formula, space group, system, functional, remark, result, experiment
PtCoFe2B2, "Fmm2, no. 42", "(110) face, 3.7 Å slab", HISS, "doubtful: the run may have ended in a false, metastable or unconverged electronic or spin state", magnetic moment per atom 1.24 μ_B/atom, -
RhNbAs, "Pnma, no. 62", -, PET-MAD-S 1.6 (machine-learned potential), -, elastic Debye temperature θD 334.1 K, -
Ga2InTe4, "I-42m, no. 121", "(101) face, 16.3 Å slab", HSE, doubtful: it includes the strain energy of another functional's geometry, E_surf 0.19 J/m², -
ZnRa2TeO6, "Fm-3m, no. 225", "Sb_Zn, 1/4 substitution", r²SCAN, -, a 8.383 Å; avg. dopant–NN distance (6 neighbors) 2.209 Å; change in average atomic volume 3.892 %, -
MoNb8, "I4/mmm, no. 139", -, PET-MAD-S 1.6 (machine-learned potential), -, average volume per atom 18.0 Å³ per atom, -
In2Se5, "I4/m, no. 87", "neutral V_Se (3-fold site), supercell of 28 atoms", r²SCAN, -, "avg. 1NN radial relaxation around the defect (+ outward, − inward) -0.356 Å; largest host-atom relaxation distance 1.485 Å", -
V3Te2, I4/mmm, -, HISS+SOC, -, calculated bandgap 0.00 eV, -
InPdTiMg, "P4mm, no. 99", "neutral V_In, supercell of 32 atoms", HSE, -, DOS within ~0.4 eV of EF 0.541 states/eV per atom, -
ZnZr4O2, "P2_1/m, no. 11", "neutral V_Zr (3-fold site), 28-atom supercell, elemental reference states", HSE, doubtful: it includes the strain energy of another functional's geometry, formation energy E_f 1.05 eV, -
RhCoAs2, "P2_1/m, no. 11", "(010) face, 3.5 Å slab", PBEsol+DMFT, -, calculated bandgap 0.00 eV, -
AlPrO3, "Pm-3m, no. 221", -, r²SCAN, -, magnetic moment per atom 0.40 μ_B/atom, -
NiAs-type BaO, P63/mmc, "Rb substituting for Ba, 1 in 18", vdW-DF-cx, doubtful: it includes the strain energy of another functional's geometry, ΔE_sub 3.64 eV, -
AlCaAsO, "P6_3mc, no. 186", -, LDA, -, hole effective mass (harmonic mean over directions) 0.319 m_0, -
CuKO2, "Cmcm, no. 63", -, PET-MAD-S 1.6 (machine-learned potential), -, average volume per atom 17.4 Å³ per atom, volume = 17.33 Å³/atom (diffraction)
MoSc2Si2, "P4/mbm, no. 127", "(100) face, 10.0 Å slab", MS1, -, calculated bandgap 0.00 eV, -
Pt5Rh5Nb2, "C2/m, no. 12", "(100) face, 10.4 Å slab", HISS, doubtful: it includes the strain energy of another functional's geometry, E_surf 2.47 J/m², -